First-principles data

Ag5Cu3 (I4mm) / MACE-MPA-0 (machine-learned potential) / Voigt–Reuss–Hill shear modulus: 29.65 GPa / Young's modulus (Voigt–Reuss–Hill average): 80.53 GPa / c11: 118.8 GPa / c12: 77.12 GPa / c13: 86.78 GPa / c33: 110.4 GPa
Sc2SbAsS6 (Pm) / PET-MAD-S 1.6+D3(BJ) (machine-learned potential) / Voigt–Reuss–Hill shear modulus: 18.81 GPa / Young's modulus (Voigt–Reuss–Hill average): 47.74 GPa / maximum zone-centre vibrational frequency of the computational cell: 350.5 cm^-1 / formation energy referenced to the P21/m phases of ScSbS3 and ScAsS3: 4.084 meV per atom / Poisson's ratio (Voigt–Reuss–Hill average): 0.269
MgZrSc5Sn (Amm2) / PET-OMat-S (machine-learned potential) / Voigt–Reuss–Hill shear modulus: 36.05 GPa / Young's modulus (Voigt–Reuss–Hill average): 90.30 GPa / maximum zone-centre vibrational frequency of the computational cell: 241.1 cm^-1 / formation energy referenced to the P-6m2 phases of MgZr6Sn and MgSc6Sn: 9.484 meV per atom / Poisson's ratio (Voigt–Reuss–Hill average): 0.253 / longitudinal wave velocity of the polycrystalline aggregate: 5.146 km/s
Ga5NPAs3 (Imm2) / MACE-MPA-0+D3(BJ) (machine-learned potential) / Voigt–Reuss–Hill shear modulus: 32.96 GPa / Young's modulus (Voigt–Reuss–Hill average): 87.07 GPa / Poisson's ratio (Voigt–Reuss–Hill average): 0.321 / calculated Vickers hardness (empirical relation): 4.976 GPa / longitudinal wave velocity of the polycrystalline aggregate: 4.889 km/s / transverse sound velocity vt of the polycrystalline aggregate: 2.511 km/s
Ge3N4 (I-43d) / DFT-PBEsol / Voigt–Reuss–Hill shear modulus: 100.4 GPa / Young's modulus (Voigt–Reuss–Hill average): 256.0 GPa / c11: 262.9 GPa / c12: 153.0 GPa / c44: 150.2 GPa / Poisson's ratio (Voigt–Reuss–Hill average): 0.275; vs observed: Ge3N4 (Fd-3m): shear modulus 188 GPa (laser ultrasonics)
Cs2AlHF4 (P4/mmm) / SevenNet-l3i5 (machine-learned potential) / Voigt–Reuss–Hill shear modulus: 13.45 GPa / Young's modulus (Voigt–Reuss–Hill average): 33.60 GPa / c11: 46.62 GPa / c12: 5.42 GPa / c13: 12.97 GPa / c33: 45.19 GPa
GaPTe2Se2 (P1) / DFT-r2SCAN / Voigt–Reuss–Hill shear modulus: 11.96 GPa / Young's modulus (Voigt–Reuss–Hill average): 29.49 GPa / Poisson's ratio (Voigt–Reuss–Hill average): 0.233 / longitudinal wave velocity of the polycrystalline aggregate: 2.716 km/s / transverse sound velocity vt of the polycrystalline aggregate: 1.602 km/s / θD^el: 169.1 K
BaV2CoO8 (P-3) / DFT-PBEsol (remark: doubtful) / Voigt–Reuss–Hill shear modulus: 33.53 GPa / Young's modulus (Voigt–Reuss–Hill average): 76.40 GPa / c11: 70.73 GPa / c12: -3.00 GPa / c13: 28.51 GPa / c33: 84.88 GPa